compound & symmetry & system & theory & remark & result & measured \\
\hline
aluminum boride AlB$_2$ & P6/mmm & - & DFT-LDA & - & lowest optical phonon at the zone centre (negative if imaginary) 299.4 cm⁻¹ & - \\
Eu-Rh-Ga compound EuRhGa & P4/nmm & - & HSE & - & formation energy -0.79 eV per atom & - \\
Li2SiSe3 & Cc & - & r²SCAN & - & formation energy -1.01 eV per atom & - \\
CdZn3S2Se2 & R3m & - & GGA-PBEsol & - & calculated band gap 0.71 eV & - \\
hafnium silicide Hf$_3$Si & Pm$\bar{3}$m & on the lattice of Ti3Si & GGA-PBEsol & - & density of states within about 0.2 eV of the Fermi level 0.836 states/eV per atom; mean Fermi velocity 4.551 10⁵ m/s; Drude plasma energy (mean over directions) 6.257 eV; resistivity times mean free path, ρλ (mean over directions) 6.758 10⁻¹⁶ Ω m² & - \\
CuGaSn & Fmmm & - & BEEF-vdW & - & formation energy 0.03 eV per atom & - \\
ordered HgS$_{0.2}$Se$_{0.2}$Te$_{0.6}$ & R3m & - & HISS & - & calculated band gap 0.00 eV & - \\
ordered Sc$_2$S$_{0.5}$Se$_{1.5}$Te & R3m & - & optB86b-vdW & doubtful: it includes the strain energy of another functional's geometry & formation energy -1.57 eV per atom & - \\
YScSi2 & Amm2 & on the lattice of YScGe2 & HSE & without LO-TO splitting & highest zone-center phonon 331 cm⁻¹ & - \\
CdBe4SSe4 & I-4m2 & - & PET-OMat-S (machine-learned potential) & - & bulk modulus 69 GPa & - \\
Rh-Zn-Al compound RhZn$_2$Al$_6$ & P$\bar{6}$2m & - & GGA-PBEsol & - & phonon-limited resistivity at 300 K 19.8 μΩ cm & - \\
Al$_5$N$_3$O$_3$ & Pmm2 & - & SevenNet-0 (machine-learned potential) & - & bulk modulus 126 GPa & - \\
lanthanum bismuth selenide La$_3$Bi$_2$Se & Immm & - & HSE & - & calculated band gap 0.00 eV & - \\
Y$_3$NO$_3$ & R$\bar{3}$m & - & r²SCAN & - & lowest optical phonon at the zone centre (negative if imaginary) 94.04 cm⁻¹; mean lattice thermal conductivity at 300 K 15.85 W/(m K); lattice thermal conductivity across the c axis at 300 K 14.70 W/(m K); lattice thermal conductivity along the c axis at 300 K 18.16 W/(m K); mean lattice thermal conductivity at 300 K with a single isotope of each element 15.86 W/(m K) & - \\
R-Nb$_2$O$_5$ & - & +1% uniaxial strain along [010] & DFT-LDA & - & volume 14.0 Å³ per atom & unstrained Nb2O5 (C2/m): volume = 14.64 Å³/atom (diffraction) \\
SbP$_3$O$_4$F$_4$ & P1 & on the lattice of AsP3O4F4 & r2SCAN+D3(BJ) & without LO-TO splitting & highest zone-center phonon 953 cm⁻¹ & - \\
SrSc2O4 & Ama2 & - & HSE & - & calculated smallest direct gap 5.031 eV & - \\
Mo-Ir-Al compound MoIr$_5$Al$_4$ & P4/mmm & - & HSE12+SOC & - & volume 13.5 Å³ per atom & - \\
Ga$_3$Al$_2$BAs$_6$ & P3m1 & +1.6% biaxial strain in the (0001) plane, other dimensions held & HSE & without LO-TO splitting & highest zone-center phonon 646 cm⁻¹ & - \\
KCdSbCl$_6$ & P312 & - & optPBE-vdW & - & elastic constant C33 18.75 GPa; elastic constant C44 7.93 GPa; Poisson's ratio (Hill average) 0.349; longitudinal speed of sound in a polycrystal 3.085 km/s; transverse speed of sound in a polycrystal 1.486 km/s; elastic Debye temperature 158.7 K & - \\
Zr-Cu-Hg compound Zr$_2$CuHg & P4/mmm & - & HSE & - & formation energy -0.11 eV per atom & - \\
Ga$_2$SbS$_4$ & I4/m & +1.6% biaxial strain in the (001) plane & r²SCAN & doubtful: a missing or small moment may come from starting with too little spin, or none & density of states within about 0.2 eV of the Fermi level 0.680 states/eV per atom & - \\
scandium gallium aluminum arsenide Sc$_2$Ga$_2$AlAs$_5$ & I$\bar{4}$m2 & - & GGA-PBEsol & - & electron effective mass 0.17 electron masses & - \\
PbSnSSe & R3m & +2.4% biaxial strain in the (0001) plane & PBE0-1/3 & doubtful: the cells may differ in a second way, such as a distortion that only some of them made, so their differences needn't come from the stated change & calculated smallest direct gap 1.322 eV & - \\
ordered Ba$_{0.5}$Sr$_{0.5}$CaOTe & P3m1 & - & TASK & - & hole mass (harmonic mean over directions) 0.908 m_e & - \\
GaAl$_2$P$_2$As & I$\bar{4}$m2 & - & GFN1-xTB (tight binding) & - & bulk modulus 68 GPa & - \\
potassium thallium indium chloride K$_2$TlInCl$_8$ & I$\bar{4}$ & at 1 GPa & DFT-LDA & - & calculated smallest direct gap 2.340 eV & - \\
Pb5SeTe4 & C2/m & +2% biaxial strain in the (010) plane & GFN1-xTB (tight binding) & - & energy relative to the unstrained cell 12.28 meV/atom; mean in-plane stress, positive in tension 3.255 GPa & - \\
Sr-Mg-Ga compound SrMgGa$_3$ & I$\bar{4}$m2 & on the lattice of SrMgAl3 & vdW-DF3-opt1 & - & density of states within about 0.2 eV of the Fermi level 0.279 states/eV per atom & - \\
cesium lead bromide CsPbBr$_3$ & R$\bar{3}$c & +1.5% biaxial strain in the (0001) plane & DFT-LDA & - & volume 37.5 Å³ per atom & unstrained CsPbBr3 (Pnma): volume = 39.83 Å³/atom (diffraction) \\
W-Co-Al compound W$_2$Co$_3$Al & Cmmm & -2.4% biaxial strain in the (001) plane & r²SCAN & - & volume 12.0 Å³ per atom & - \\
Mo-Co compound MoCo & P4/mmm & on the lattice of MoIr & r²SCAN & without LO-TO splitting & highest zone-center phonon 218 cm⁻¹ & - \\